{"compound": "Nb2Ge", "space_group": "P-62m", "method": "LDA", "remark": "doubtful: it includes the strain energy of another functional's geometry", "energy of formation [eV/atom]": -0.38}
{"compound": "SrZnSn3", "space_group": "I4mm", "method": "rVV10", "remark": "doubtful: it includes the strain energy of another functional's geometry", "energy of formation [eV/atom]": -0.25}
{"compound": "TlSrFCl2", "space_group": "P21/m", "method": "LDA", "remark": "doubtful: it includes the strain energy of another functional's geometry", "energy of formation [eV/atom]": -2.32}
{"compound": "K2HgSiS3Se", "space_group": "Cm", "method": "MACE-MPA-0 (machine-learned potential)", "energy of formation [eV/atom]": -0.78}
{"compound": "TiAl (titanium aluminide)", "space_group": "Pnma", "method": "HSE06", "remark": "doubtful: it includes the strain energy of another functional's geometry", "energy of formation [eV/atom]": -0.43, "experimental value": "TiAl (P4/mmm): formation enthalpy -80.2 kJ/mol"}
{"compound": "ordered Mg0.25Cd0.75S0.5Se0.5", "space_group": "R-3m", "method": "HSE06", "energy of formation [eV/atom]": -0.84}
{"compound": "HfAsP", "space_group": "P4/nmm", "method": "HSE06", "energy of formation [eV/atom]": -0.93}
{"compound": "L21 TiCu2Al", "method": "HSE06", "energy of formation [eV/atom]": -0.30}